According to r²SCAN, a hexagonal beryllium nitride(10$\bar{1}$0) slab (9.8-Å-thick slab) has a calculated smallest direct gap of 3.384 eV. Measurements on Be3N2 (Ia-3) find a band gap of 3.8 eV (film, ellipsometry).

According to LDA, trigonal RbCdInCl$_{6}$ (P312, #149) has a calculated smallest direct gap of 3.387 eV.

At the HSE level, rhombohedral silver(I) chloride (R3m, #160) shows a calculated smallest direct gap of 2.576 eV. As measured, AgCl (Fm-3m) has a smallest direct gap of 5.15 eV (single crystal, direct transition at zone centre).

At the r2SCAN+rVV10 level, a two-dimensional structure of monoclinic Sn$_{2}$S$_{2}$SeTe (Pm, #6) (1 layer thick) shows a calculated smallest direct gap of 0.236 eV.

According to HSE, a monoclinic La$_{3}$NPSb(001) slab (P2$_{1}$/m, #11) (9.2-Å-thick slab) has a calculated smallest direct gap of 0.441 eV.

According to HISS, a monoclinic YScO$_{4}$(010) slab (Cm, #8) (5.3-Å-thick slab) has a calculated smallest direct gap of 4.325 eV.

According to GGA-PBEsol, a monoclinic scandium niobate(010) slab (C2/c, #15) (5.2-Å-thick slab) (remark: doubtful: the cells may differ in a second way, such as a distortion that only some of them made, so their differences needn't come from the stated change) has a calculated smallest direct gap of 3.619 eV. Experiment gives bulk ScNbO4 (monoclinic wolframite-type, P2/c) a band gap of 4.8 eV (powder, UV-vis diffuse reflectance).

According to GGA-PBEsol, trigonal Fr2ThI6 (No. 164) has a calculated smallest direct gap of 3.059 eV.

At the HISS+SOC level, a monoclinic strontium metavanadate(010) slab (C2/m, #12) (7.3-Å-thick slab) shows a calculated smallest direct gap of 4.788 eV.

At the WC level, an orthorhombic Ag$_{2}$TlAsS$_{4}$(010) slab (I222, #23) (16.9-Å-thick slab) (remark: doubtful: the cells may differ in a second way, such as a distortion that only some of them made, so their differences needn't come from the stated change) shows a calculated smallest direct gap of 1.177 eV.

According to r2SCAN+rVV10, a two-dimensional structure of monoclinic At$_{2}$Br (C2, #5) (4-layer stack) has a calculated smallest direct gap of 1.046 eV.

According to LDA, the (100) surface of NaAgF2 (R-3m) (13.6 Å film) has a calculated smallest direct gap of 2.084 eV.

At the HSE level, an orthorhombic ordered Si$_{0.5}$Ge$_{0.5}$(010) slab (Fmmm, #69) (H-passivated thin film, t = 14.3 Å) shows a calculated smallest direct gap of 1.092 eV.

According to HSE, the (010) surface of CaBiS2Br (C2/m) (6.0 Å film) has a calculated smallest direct gap of 2.391 eV.

According to HLE16, the (100) surface of CuIrS2 (C2/m) (17.5 Å film) has a calculated smallest direct gap of 1.043 eV.

According to HSE, monoclinic KNaZnO$_{2}$ (C2/c, #15) has a calculated smallest direct gap of 3.396 eV.